DFT results

Compound; Space group; Functional; Remark; Result; experimental value
LaScSb; I4/mmm; r²SCAN+rVV10; -; "saturation magnetic polarisation J_s 0.24 T; spin polarization ratio at the Fermi level 25 %"; -
tetragonal HfNi9Sn2 intermetallic; P4/mmm, No. 123; DFT-r2SCAN; -; resistivity–mean free path product along the worst axis 36.3 ×10⁻¹⁶ Ω m²; -
tetragonal KAu4In2 intermetallic; I4/mcm, No. 140; DFT-r2SCAN; -; D(E_F) 0.25 per eV per atom; -
monoclinic Nb3BrCl7; Cm, No. 8; r²SCAN+rVV10; -; stiffness matrix element C46 2.6 GPa; -
Cs2RbGe2Cl7; C2/m; r²SCAN+SOC; -; E_g (r2SCAN+SOC) 2.08 eV; -
orthorhombic CuAg2Au2Zn intermetallic; Pmc2_1, No. 26; DFT-r2SCAN; -; "EFG V_zz (Cu) 2.23 ×10²¹ V/m²; EFG asymmetry (Cu) 0.81; abs(C_Q) for Cu 11.9 MHz; highest Cu NQR frequency 6.56 MHz; EFG V_zz (Zn) -1.57 ×10²¹ V/m²; EFG asymmetry (Zn) 0.16"; -
rhombohedral samarium cobalt hydride (Sm2Co17H3); R-3m, No. 166; DFT-r2SCAN; -; "mean net atomic charge of Sm from Bader analysis 1.56 e; mean net atomic charge of Co from Bader analysis -0.11 e; mean net atomic charge of H from Bader analysis -0.41 e"; -
cubic HfTaMnFe intermetallic; F-43m, No. 216; DFT-r2SCAN; metallic, and in good metals electrons carry most of the heat; "K/μ 1.96; v_l 5.21 km/s; sound velocity v_T (shear mode) 2.87 km/s; average sound speed v_avg 3.20 km/s; Debye temperature 389 K; κ_ph,min 1.0 W/mK"; -
tetragonal calcium aluminum nitride (Ca6Al2N); I4/mmm, No. 139; DFT-r2SCAN; -; "number of electrons in occupied 3p states per Al atom 3.4; occupied Al 3p band center relative to the Fermi level -0.87 eV; number of electrons in occupied 2p states per N atom 4.9; occupied N 2p band center relative to the Fermi level -2.75 eV"; -
BaMgPtZn2; Imm2; DFT-r2SCAN; -; "average Bader volume of Ba 26.1 Å³; average Bader volume of Mg 8.0 Å³; average Bader volume of Pt 32.5 Å³; average Bader volume of Zn 23.0 Å³"; -
C7H12INO; P-1; r²SCAN+rVV10; -; "number of electrons in occupied 2p states per C atom 2.8; carbon 2p band centre (filled states only, valence band top at zero) -4.64 eV; number of electrons in occupied 1s states per H atom 0.7; hydrogen 1s band centre (filled states only, valence band top at zero) -4.82 eV; number of electrons in occupied 2p states per O atom 4.7; oxygen 2p band centre (filled states only, valence band top at zero) -2.54 eV"; -
tetragonal MoCo2Ni intermetallic; I4/mmm, No. 139; DFT-r2SCAN; -; "stiffness matrix element C11 385 GPa; stiffness matrix element C12 70.8 GPa; stiffness matrix element C13 205 GPa; stiffness matrix element C33 262 GPa; stiffness matrix element C44 164 GPa; stiffness matrix element C66 35.3 GPa"; -
NiRuRhIr; R3m; DFT-r2SCAN; -; mean atomic volume 13.2 Å3/atom; -
MoGe2; P6222; DFT-r2SCAN; -; mean atomic volume 15.0 Å3/atom; MoGe2 (Pnma): volume 15.65 Å³/atom (diffraction)
orthorhombic NbCoAu intermetallic; Cmcm, No. 63; DFT-r2SCAN; -; "mean net atomic charge of Nb from Bader analysis 1.21 e; mean net atomic charge of Co from Bader analysis -0.59 e; mean net atomic charge of Au from Bader analysis -0.62 e"; -
tetragonal palladium bismuth telluride (Pd6BiTe); P4/mmm, No. 123; DFT-r2SCAN; -; "optical absorption per unit volume of a small spherical particle in water between 400 and 700 nm 15 μm²/μm³; optical absorption per unit volume of a small spherical particle in water between 700 and 1350 nm 4.5 μm²/μm³"; -
monoclinic rubidium tin tungsten oxide (Rb2SnW3O12); C2, No. 5; DFT-r2SCAN; -; energy spacing of the two uppermost valence bands 0.01 eV; -
KLiWF6; C2/c; r²SCAN+U; -; "energy above hull (E_hull) 19 meV/atom; calculated density 4.06 g/cm^3"; -
CuMnPdO4; Imma; r²SCAN+SOC; -; "MAE/V 1.66 MJ/m³; anisotropy energy E_ani 0.80 meV per magnetic atom"; -
trigonal BaTaSbO6; P-31c, No. 163; DFT-r2SCAN; -; "abs(C_Q) for Ta 515 MHz; highest Ta NQR frequency 110 MHz; EFG V_zz (Sb) 0.113 ×10²¹ V/m²; EFG asymmetry (Sb) 0.00; abs(C_Q) for Sb 1.48 MHz; highest Sb NQR frequency 0.444 MHz"; -
orthorhombic francium iron sulfide (FrFe2S3); Cmcm, No. 63; r²SCAN+rVV10; -; "average Bader volume of Fr 40.2 Å³; average Bader volume of Fe 11.6 Å³; average Bader volume of S 30.2 Å³"; -
monoclinic niobium platinum silicide (Nb2PtSi2); C2/m, No. 12; DFT-r2SCAN; -; D(E_F) 0.19 per eV per atom; -
perovskite CaOsO3; -; DFT-HSE06; -; calculated energy band gap 0.23 eV; -
orthorhombic francium vanadium iodide (Fr2VI5); Fmm2, No. 42; r²SCAN+U+rVV10; -; "b-axis hole mass m_h,b 0.89 mₑ; hole effective mass along the c axis 2.4 mₑ; m_h* along a 39 mₑ"; -
YAuTe2; Imm2; r²SCAN+rVV10; -; "Au–Te nearest-neighbor distance 2.84 Å; Y–Te nearest-neighbor distance 3.09 Å"; -
orthorhombic CuGeO3; -; r²SCAN+rVV10; -; E(VB) − E(VB−1) in the spin channel of the valence-band maximum 0.00 eV; -
hexagonal aluminum telluride (AlTe); P-6m2, No. 187; DFT-HSE06; -; "calculated direct gap E_g^dir 2.42 eV; calculated energy gap including spin-orbit interaction 1.41 eV; calculated lowest direct energy gap with spin–orbit effects 2.34 eV"; -
Sc2WFe3; P63/mmc; DFT-r2SCAN; -; "ε_2^inter(0.5 eV) 97; ε_2^inter(0.75 eV) 52; ε_2^inter(1 eV) 41; ε_2^inter(1.25 eV) 38; ε_2^inter(1.5 eV) 27; ε_2^inter(2 eV) 19"; -
cubic ScZrRhPd intermetallic; F-43m, No. 216; DFT-r2SCAN; -; compression modulus 148 GPa; -
tetragonal magnesium nickel fluoride (MgNiF4); I4_1md, No. 109; r²SCAN+U; -; E(VB) − E(VB−1) in the spin channel of the valence-band maximum 0.01 eV; -
hexagonal Ca3Pd2Ag3 intermetallic; P-62m, No. 189; DFT-r2SCAN; -; "average Bader volume of Ca 14.0 Å³; average Bader volume of Pd 27.3 Å³; average Bader volume of Ag 27.2 Å³"; -
monoclinic lithium dysprosium yttrium sulfide (Li3DyY2S6); C2/m, No. 12; r²SCAN shifted to the HSE06 gap; -; "refractive index n (λ → ∞) 2.31; clamped-ion dielectric permittivity ε(∞) 5.35; 589 nm refractive index 2.43; long-wavelength Δn 0.089; birefringence at 589 nm 0.108; V_d 15"; -